First-principles data

| Formula | Space group | System | Functional | Remark | Result | lab value |
|---|---|---|---|---|---|---|
| Ca2TiMnO6 | P4/mmm | at 4 GPa | DFT-LDA | not the ground state | largest local magnetic moment (spin contribution) 2.451 μ_B | - |
| chromium trichloride | - | isolated sheet | DFT-LDA | - | largest local magnetic moment (spin contribution) 3.062 μ_B | - |
| Rb2KFeO3 | C2/m | - | r2SCAN meta-GGA | - | largest local magnetic moment (spin contribution) 3.890 μ_B | - |
| FePO4 | Cmcm | - | r2SCAN meta-GGA | - | largest local magnetic moment (spin contribution) 4.187 μ_B; ΔE relative to P3121 5.26 meV atom⁻¹ | FePO4 (Pnma): ordered moment 4.15 μB (for Fe, at 2 K, by neutron diffraction, on a powder) |
| rhombohedral Li₈VO₆ | R-3 | under biaxial strain of +2.25% in the (0001) plane | DFT (PBEsol) | - | largest local magnetic moment (spin contribution) 0.809 μ_B; E_strain 5.553 meV atom⁻¹; average in-plane stress (σxx + σyy)/2 (tensile > 0) 4.749 GPa | - |
| cubic PbNdZnTaO₆ | F-43m | at 15 gigapascals | DFT (PBE) | - | largest local magnetic moment (spin contribution) 2.971 μ_B | - |
| monoclinic Cs₂VMo₃O₁₂ | C2 | - | r2SCAN meta-GGA | - | largest local magnetic moment (spin contribution) 0.930 μ_B | - |
| cubic Cs₂RbFeF₆ | Fm-3m | - | r2SCAN meta-GGA | - | largest local magnetic moment (spin contribution) 4.290 μ_B | - |